{"formula": "monoclinic ordered PbS0.5Te0.5", "sg": "C2/m", "xc": "PBEsol", "unit-cell parameter a [angstrom]": 7.515, "lattice constant b [angstrom]": 13.23, "unit cell dimension c [angstrom]": 7.545, "ρ [g/cm^3]": 8.095, "mean distance to the closest neighbouring atom [angstrom]": 2.979, "conventional unit cell angle β [deg]": 109.6}
{"formula": "trigonal Mo3ZrN4", "sg": "P-3m1", "case": "pressure: 9 GPa", "xc": "PBEsol", "cell volume per atom [Å³/atom]": 10.0}
{"formula": "rhombohedral Ge2BiSbTe5", "sg": "R3m", "case": "pressure: 6 GPa", "xc": "optB88-vdW", "cell volume per atom [Å³/atom]": 29.2}
{"formula": "rhombohedral VGaGe2", "sg": "R3m", "xc": "revPBE", "formation enthalpy [eV/atom]": 0.18}
{"formula": "tetragonal BiSn", "sg": "I-4m2", "xc": "PBE", "formation enthalpy [eV/atom]": 0.05}
{"formula": "tetragonal Ni3Pt2Fe3", "sg": "P4mm", "xc": "MACE-MPA-0 (machine-learned potential)", "bulk modulus [GPa]": 197}
{"formula": "monoclinic NiPdCo2Ge4", "sg": "Pm", "case": "biaxial ε∥ = +1.5%, (001) plane", "xc": "PBE", "cell volume per atom [Å³/atom]": 14.4}
{"formula": "Ga4As3Bi", "sg": "Pmm2", "case": "at 2 GPa", "xc": "PBEsol", "longest As bond length in the first coordination shell [angstrom]": 2.463, "relative change in volume ΔV/V0 [%]": -3.057}
{"formula": "orthorhombic Ti3NbGe4", "sg": "Pmmm", "xc": "PBE", "near-Fermi-level density of states (DOS, window half-width ≈ 0.2 eV) [states/eV per atom]": 0.575}
{"formula": "diarsenic triselenide (As2Se3)", "case": "2D sheet", "xc": "PBE0@PBE", "E_vac − E_CBM [eV]": 4.07}
{"formula": "NaLi2Bi3S6", "sg": "C2/m", "case": "+3% biaxial strain in the (010) plane", "xc": "PBE+D4", "remark": "doubtful", "direction-averaged hole mass mh (harmonic mean) [m₀]": 0.594}
{"formula": "rocksalt zirconium(IV) carbide", "sg": "Fm-3m", "experiment": "shear modulus 162 GPa, Young's modulus 400 GPa (B1), C11 470 GPa (roughly, at room temperature, from phonon dispersion curves), C12 99 GPa (rock salt, single crystal)", "xc": "PBE", "near-Fermi-level density of states (DOS, window half-width ≈ 0.2 eV) [states/eV per atom]": 0.154, "average vF [10⁵ m/s]": 5.650, "Voigt–Reuss–Hill shear modulus [GPa]": 163.3, "Young's modulus E in the Hill approximation [GPa]": 393.5, "elastic stiffness constant C11 [GPa]": 462.0, "elastic stiffness constant C12 [GPa]": 102.4}
{"formula": "rhombohedral Ta3Hf2C5", "sg": "R-3m", "case": "biaxial ε∥ = -1%, (0001) plane", "xc": "r²SCAN", "near-Fermi-level density of states (DOS, window half-width ≈ 0.2 eV) [states/eV per atom]": 0.244}
{"formula": "rhombohedral Co3Fe3Si2", "sg": "R3m", "case": "biaxial ε∥ = -3%, (0001) plane", "xc": "WC", "maximum spin magnetic moment on a single atom [Bohr magnetons]": 2.616}
{"formula": "triclinic ordered AgGaSe0.5S1.5", "sg": "P1", "xc": "r²SCAN", "cell volume per atom [Å³/atom]": 22.3}
{"formula": "tetragonal SnZrSrPbO6", "sg": "P4/mmm", "case": "pressure: 7.5 GPa", "xc": "SevenNet-0 (machine-learned potential)", "cell volume per atom [Å³/atom]": 13.8}
{"formula": "cubic barium zirconium oxide", "sg": "Pm-3m", "experiment": "volume 14.73 Å³/atom (diffraction)", "xc": "PBEsol", "cell volume per atom [Å³/atom]": 14.9}
{"formula": "B2 ruthenium monoaluminide", "sg": "Pm-3m", "experiment": "volume 13.39 Å³/atom (diffraction)", "xc": "SevenNet-l3i5 (machine-learned potential)", "cell volume per atom [Å³/atom]": 13.6}
{"formula": "LiNbO3-type ZnGeO3", "sg": "R3c", "case": "-2% biaxial strain in the (10-10) plane", "xc": "PBE", "unit cell dimension c [angstrom]": 13.01, "ρ [g/cm^3]": 6.376, "mean distance to the closest neighbouring atom [angstrom]": 1.905, "shortest O–neighbor distance in the first coordination shell [angstrom]": 1.874, "longest O bond length in the first coordination shell [angstrom]": 2.004, "out-of-plane strain normal to (10-10) [%]": 1.523}
{"formula": "rhombohedral SnCd5", "sg": "R32", "case": "biaxial ε∥ = +2%, (0001) plane", "xc": "PBEsol", "out-of-plane strain normal to (0001) [%]": -2.122}
{"formula": "Pt3Fe", "sg": "Pm-3m", "case": "on the lattice of Co3Fe", "xc": "PBEsol", "calculated E_gap [eV]": 0.00}
{"formula": "tetragonal Al2RhIr", "sg": "P4/mmm", "xc": "PBEsol", "ρ [g/cm^3]": 10.93, "mean distance to the closest neighbouring atom [angstrom]": 2.582, "unit-cell parameter a [angstrom]": 4.221, "unit cell dimension c [angstrom]": 2.975, "avg. NN distance at the Ir site (8 neighbors) [angstrom]": 2.582}
{"formula": "ZnPbS2", "sg": "P-6m2", "xc": "HSE06", "calculated E_gap [eV]": 0.77}
{"formula": "hexagonal Zn2MgO3", "sg": "P63mc", "xc": "PBEsol", "direction-averaged hole mass mh (harmonic mean) [m₀]": 0.651}
{"formula": "monoclinic ordered Ge0.75Si0.25O2", "sg": "C2/m", "case": "-2.4% uniaxial deformation along [100], cell otherwise fixed", "xc": "HSE06", "calculated smallest direct gap [eV]": 4.633}
{"formula": "trigonal LiBTe2", "sg": "P3m1", "xc": "LDA", "lowest Γ-point phonon frequency excluding acoustic modes (imaginary reported as negative) [cm^-1]": 32.05}
{"formula": "ferroelectric lithium metaniobate", "experiment": "optical gap 3.83 eV (optical absorption)", "xc": "HSE06@PBE", "calculated E_gap [eV]": 5.45}
{"formula": "orthorhombic YLaTe6", "sg": "Amm2", "case": "biaxial ε∥ = +1.6%, (001) plane", "xc": "PBE+D3(BJ)", "strain energy per atom [meV atom⁻¹]": 6.549, "mean biaxial stress (tension positive) [GPa]": 2.142}
{"formula": "hexagonal ordered W0.75Mo0.25S2", "sg": "P-6m2", "case": "+1% [1-100] uniaxial strain", "xc": "GFN1-xTB (tight binding)", "strain energy per atom [meV atom⁻¹]": 0.948, "σ_uniaxial (tensile > 0) [GPa]": 1.757}
{"formula": "monoclinic Ti2WNbO8", "sg": "Pm", "case": "(001) plane strained biaxially by -1.5%, remaining dimensions unchanged", "xc": "RPBE", "near-Fermi-level density of states (DOS, window half-width ≈ 0.4 eV) [states/eV per atom]": 0.404}
{"formula": "rhombohedral ordered AlAs0.5Sb0.5", "sg": "R3m", "case": "biaxial ε∥ = +2%, (11-20) plane", "xc": "rVV10", "remark": "without LO-TO splitting", "maximum zone-center phonon frequency (no LO-TO splitting) [cm^-1]": 323}
{"formula": "cubic perovskite caesium magnesium fluoride", "case": "+3% uniaxial deformation along [111], cell otherwise fixed", "xc": "PBEsol", "strain energy per atom [meV atom⁻¹]": 4.636, "σ_uniaxial (tensile > 0) [GPa]": 3.810}